Computed values

cesium sodium titanium oxide (CsNaTiO$_3$) (Cmcm, #63), vanadium replacing titanium, on 1 of 8 sublattice sites | DD-RSH-CAM | calculated largest energy gap near the Fermi level 7.189 eV | calculated electronic gap between occupied and empty levels 7.189 eV | total magnetization of the cell 1 μ_B | highest spin moment of any atom 0.832 μ_B
hafnium vanadium aluminum carbide (Hf$_3$VAl$_2$C$_2$) (P3m1, #156), Vac$_\text{V}^{0}$, 32 atoms per supercell, pure elements as reference | MS0 (remark: doubtful: it includes the strain energy of another functional's geometry) | energy of formation 3.79 eV
Cd$_2$Si$_2$SbPAs$_2$ (C2, #5) | LDA (remark: doubtful: it includes the strain energy of another functional's geometry) | alloy formation enthalpy from the I212121 parent compounds CdSiPAs and CdSiSbAs 0.581 meV/atom
Cs$_2$GeSe$_4$ (P$\bar{1}$, #2), V$_\text{Cs}^{0}$ (site 2 of 2), 28 atoms per supercell, pure elements as reference | PBEsol | energy of formation 3.48 eV
ordered Cd$_{0.5}$Hg$_{0.5}$S (R$\bar{3}$m, #166), (10$\bar{1}$0) surface, 5.9 Å thick film | r²SCAN | average nearest-neighbor distance ⟨d$_{NN}$⟩ 2.394 angstrom | extent of the slab's atomic coordinates along the surface normal 9.448 angstrom | separation of the closest pair of atoms 2.316 angstrom
intermetallic PdAg$_3$ (Pmmn, #59), (100) surface, 11.6 Å thick film | PBEsol | DOS within ~0.2 eV of E$_F$ 0.274 states/eV per atom
monoclinic strontium cobalt tungstate (P2_1/c, No. 14) | HSE06 | DOS within ~0.4 eV of E$_F$ 0.000 states/eV per atom | highest spin moment of any atom 2.684 μ_B; vs lab value: ordered moment 2.35 μB (powder, for Co, 4 K, neutron diffraction)
intermetallic Nb$_{13}$Rh$_3$ (Amm2, #38), Pt$_\text{Rh}$ (next to 11 Nb and 3 Rh), on 1 of 6 sublattice sites | PBEsol | DOS within ~0.4 eV of E$_F$ 0.831 states/eV per atom
intermetallic Mg$_{14}$ZnGa (P$\bar{6}$m2, #187), Zn$_\text{Mg}^{0}$ (next to 1 Ga, 10 Mg and 1 Zn), 48 atoms per supercell, pure elements as reference | HSE06 (remark: doubtful: it includes the strain energy of another functional's geometry) | energy of formation 0.02 eV
intermetallic FeIr$_2$Pt (I$\bar{4}$m2, #119), (100) surface, 7.6 Å thick film | BLYP | DOS within ~0.2 eV of E$_F$ 1.125 states/eV per atom | near-E$_F$ spin polarization -15.56 % | highest spin moment of any atom 3.117 μ_B
Mg2Au9 (C2/m), (001) surface, 18.7 Å film | MS1 | calculated band gap 0.00 eV
intermetallic Ba$_2$MgBi$_2$ (Ibam, #72) | vdW-DF2 (remark: doubtful: it includes the strain energy of another functional's geometry) | E$_f$ -0.86 eV per atom
titanium iron ruthenium silicide (Ti$_3$FeRu$_5$Si$_3$) (Imm2, #44) | SevenNet-l3i5 (machine-learned potential) | shear sound speed (polycrystalline) 2.632 km s⁻¹ | θ$_D$ from the mean sound velocity 373.5 K
Sc3Pd7 (C2/m), (100) surface, 14.1 Å film | WC | DOS within ~0.2 eV of E$_F$ 0.377 states/eV per atom
Ga6PSb2As3 (P1) | r²SCAN | calculated band gap 0.65 eV
lutetium copper silicide (LuCuSi) (P6$_3$/mmc, #194), (11$\bar{2}$0) surface, 6.1 Å thick film | r2SCAN+SOC | DOS within ~0.2 eV of E$_F$ 0.776 states/eV per atom
Ir2Si (Fm-3m), (311) surface, 11.8 Å film | PBEsol | DOS within ~0.2 eV of E$_F$ 0.868 states/eV per atom
TiGe (Cmcm), (001) surface, 9.2 Å film | HSE06 | DOS within ~0.2 eV of E$_F$ 0.197 states/eV per atom
copper zinc tin sulfide (Cu$_2$ZnSnS$_4$) (I$\bar{4}$2m, #121) | HSE06 | lattice constant a 5.433 angstrom | c 10.95 angstrom; vs lab value: a = 5.434, c = 10.856 Å (single crystal, single-crystal diffraction)
intermetallic Co$_3$PdNi$_2$ (P$\bar{6}$m2, #187), (11$\bar{2}$0) surface, 7.6 Å thick film | HSE06 (remark: doubtful: it includes the strain energy of another functional's geometry) | specific surface energy 0.96 J/m^2
cobalt zirconium silicide (Co$_2$ZrSi$_2$) (I4/mmm, #139), Cu$_\text{Si}$, on 1 of 10 sublattice sites | PBEsol | DOS within ~0.4 eV of E$_F$ 0.615 states/eV per atom
Na$_2$LiBa$_3$SbBi$_2$ (Amm2, #38) | BEEF-vdW | calculated band gap 0.65 eV
In7P2As2Sb3 (I-4m2) | r2SCAN+SOC | calculated electronic gap between occupied and empty levels 0.000 eV
ZnCdIn2Ga2Se4Te4 (C2) | HSE06 | mean atomic volume 30.5 A^3/atom